Calculated properties

At the MACE-MPA-0+D3(BJ) (machine-learned potential) level, C20H17N3O3 (space group P1) (under 2 GPa) shows a volume of 9.1 Å³/atom. In the lab, C20H17N3O3 (P1) at ambient pressure shows a volume of 10.45 Å³/atom (293 K, diffraction).
At the rSCAN level, CsIH6 (space group R-3m) shows a volume of 19.5 Å³/atom.
According to r2SCAN+rVV10, germanium monosulfide (space group P4/nmm) has a volume of 20.6 Å³/atom. When GeS (Pnma) is measured, the volume is 20.48 Å³/atom (diffraction).
According to MACE-MPA-0 (machine-learned potential), YbZn2P2 (space group P-3m1) has a volume of 19.0 Å³/atom. In experiments on it, the volume is 19.02 Å³/atom (diffraction).
At the HSE06 hybrid DFT level, EuZnIn (space group Imm2) (-0.8% biaxial strain in the (001) plane) shows a volume of 26.1 Å³/atom.
At the PET-OMat-S (machine-learned potential) level, IrCoNi2Al4 (space group I4mm) shows a volume of 12.5 Å³/atom.
According to r2SCAN meta-GGA, NbMoCr3C2 (space group Cm) (-1% uniaxial strain along [001]) has a volume of 10.7 Å³/atom.
According to MACE-MPA-0 (machine-learned potential), Co7Ge (space group Pmm2) has a volume of 11.2 Å³/atom.
According to GGA-PBEsol, V2WSi6 (space group C222) (+2% uniaxial strain along [001]) has a volume of 12.9 Å³/atom.
At the HSE06 hybrid DFT level, SrLa2SnO6 (space group R3) (R3 ordered phase, 71% dissimilar pairs) (remark: doubtful: a label or description may not fit the structure that was computed) shows a volume of 15.8 Å³/atom.
At the r2SCAN meta-GGA level, In3Al3As4P2 (space group Cm) (at 0.5 GPa) shows a volume of 24.4 Å³/atom.
According to rVV10, C10H10Cl2HgN6O2 (space group P-1) has a volume of 10.9 Å³/atom. Experiment gives it a volume of 11.54 Å³/atom (298 K, diffraction).
According to GGA-PBEsol, Hg3Zn3S4Se2 (space group P3m1) has a volume of 23.2 Å³/atom.
According to PET-OMat-S (machine-learned potential), Hf2Ir2Co2GaAl (space group P-4m2) has a volume of 15.0 Å³/atom.
At the DFT-LDA level, KBiSTe (space group P21/m) shows a volume of 30.0 Å³/atom.
According to HSE06 hybrid DFT, KBiSSe (space group P2/m) has a volume of 29.0 Å³/atom.
At the r2SCAN meta-GGA level, Ta6Mo (space group I4/mmm) shows a volume of 17.7 Å³/atom.
According to rVV10, TiSn3SSe7 (space group P3m1) has a volume of 25.6 Å³/atom.
At the CHGNet 0.3.0 (machine-learned potential) level, La4As2SSe2 (space group C2/m) (ε_[010] = +2%, uniaxial) shows a volume of 30.0 Å³/atom.
According to r2SCAN meta-GGA, Ba2AuN (space group Cmcm) (-1% equibiaxial strain in (001)) has a volume of 27.1 Å³/atom.
At the DFT-LDA level, C2H7ClN4O5 (space group P21/c) (at 4 GPa) shows a volume of 7.7 Å³/atom.
According to MS2, MgScTa (space group I4mm) has a volume of 20.6 Å³/atom.
According to r2SCAN meta-GGA, V6MoFe (space group P4/mmm) (+2.4% equibiaxial strain in (001)) has a volume of 13.4 Å³/atom.
At the GGA-PBEsol level, β-silver gallium oxide (-0.5% equibiaxial strain in (100)) shows a volume of 13.4 Å³/atom. In experiments on unstrained AgGaO2 (Pna21), the volume is 13.59 Å³/atom (293 K, diffraction).
According to MACE-MPA-0 (machine-learned potential), Ag2Mn2TiSe6 (space group P-31m) has a volume of 21.4 Å³/atom.
At the r2SCAN+D3(BJ) level, CuSnZn2O4 (space group Imm2) (under 4 GPa) shows a volume of 13.5 Å³/atom.
At the rev-vdW-DF2 level, ordered ZnS0.5Te0.5 (space group R3m) shows a volume of 24.7 Å³/atom.
At the SevenNet-l3i5 (machine-learned potential) level, CaZn (space group P4/mmm) shows a volume of 25.1 Å³/atom.
At the PET-OMAD-S (machine-learned potential) level, Al4BN4P (space group R3m) (under 1 GPa) shows a volume of 10.8 Å³/atom.
At the GGA-PBEsol level, Mg2CdZn2Te5 (space group I-4m2) shows a volume of 31.3 Å³/atom.
According to GGA-PBEsol, VTiCN (space group R3m) has a volume of 9.1 Å³/atom.
At the r2SCAN meta-GGA level, Ti2Cr2C3 (space group R-3m) (remark: doubtful: a missing or small moment may come from starting with too little spin, or none) shows a volume of 10.2 Å³/atom.